Computed values

crystal & space group & case & functional & remark & result & measured \\
\hline
Ir13Mn4Nd2 & R3m & - & r2SCAN meta-GGA & - & cell volume per atom 16 Å³/atom & - \\
GaS2Te3Y6 & C2/m & - & r2SCAN+rVV10 & - & formation energy from the elements -1.7 eV/atom & - \\
K2Nb3Br9 & C2/m & (001) surface & r2SCAN+rVV10 & - & surface energy per unit area 0.2 J/m² & - \\
B8CCo9Ga & Cmcm & nonmagnetic calculation & r2SCAN meta-GGA & - & crystallographic density Dx 7.56 g/cc; crystal binding energy relative to isolated atoms 5.42 eV/atom; Fermi-level density of states 0.54 per eV per atom & - \\
Cu4Si4ThU & P4/mmm & interstitial Ni & r2SCAN meta-GGA & - & single-atom nickel binding energy in the host -1.20 eV; volume change on inserting one Ni atom 11.7 Å^3; net spin moment change of the simulation cell after inserting one nickel atom 0.00 μB & - \\
SrCu2O2 & I41/amd & - & r2SCANh & - & computed minimum direct energy gap 2.91 eV; crystallographic density Dx 5.63 g/cc; signed distance to the hull of all other phases (positive above) 18 meV/atom & band gap 3.3 eV, density 5.51 g/cm³ (single crystal, direct density measurement) \\
CuSe4Y5 & C2/m & - & r2SCAN meta-GGA & - & formation energy from the elements -1.7 eV/atom & - \\
Ag3CsTe2 & C2/m & - & r2SCAN+rVV10 & - & formation energy from the elements -0.5 eV/atom & - \\
CaYCuSe3 & Cmcm & (011) surface & r2SCAN meta-GGA & - & surface energy per unit area 0.5 J/m² & - \\
C5Nb5Zr & C2/m & dilute limit of Si doping & r2SCAN meta-GGA & - & heat of solution of silicon on the carbon sublattice 2.02 eV; ΔH_sol(Si on C site) at saturation 3.51 eV; misfit volume of substitutional silicon on the carbon sublattice 12.2 Å^3 & - \\
(301)-oriented InRbTe2 surface & I4/mcm & - & r2SCAN meta-GGA & - & surface energy per unit area 0.2 J/m² & - \\
In3S6Sb & P21/m & - & r2SCAN+rVV10 & - & total magnetic moment per atom 0.0 μB per atom & - \\
Ba12Ru3VO28 & P1 & - & r2SCAN meta-GGA & - & bulk modulus B0 71 GPa & - \\
Pt2Mo-type MoNi2 & - & - & DFT (PBEsol) & - & bulk modulus B0 262 GPa & - \\
Ca2Cl5Na & Cmcm & start: r²SCAN & GW (G0W0@r2SCAN) & - & computed Eg 8.5 eV & - \\
TlLaP2S6 & P21/c & - & r2SCAN+U, at the ground state's structure & - & estimated depth of the Ce³⁺ 5d level below the conduction band edge 0.32 eV & - \\
Li2Cr3SbO8 & P63mc & - & r2SCAN+U & - & formation energy from the elements -2.3 eV/atom & - \\
spinel Ga2O4Zn & - & - & r2SCAN+U & - & shear modulus 87 GPa; elastic modulus (E) 228 GPa & Young's modulus 227 GPa (polycrystal) \\
ErNd5S8 & I-4 & - & r2SCAN+rVV10 & 4f moments left out & total magnetic moment per atom 0.0 μB per atom & - \\
N10ScYZr8 & P4/m & - & r2SCAN meta-GGA & - & crystallographic density Dx 6.83 g/cc; signed distance to the hull of all other phases (positive above) 21 meV/atom; crystal binding energy relative to isolated atoms 7.04 eV/atom; Fermi-level density of states 0.29 per eV per atom & - \\
Rh2YZr & Fm-3m & - & r2SCAN meta-GGA & - & cell volume per atom 19 Å³/atom & - \\
CaTi2SnO6 & Pmn21 & - & r2SCAN meta-GGA & - & cell volume per atom 12 Å³/atom & - \\
(210)-oriented PtSbTi6 surface & Pm-3 & - & DFT (PBEsol) & - & workfunction 3.9 eV & - \\
Ir2La6O & P21/c & - & r2SCAN+rVV10 & - & total magnetic moment per atom 0.0 μB per atom & - \\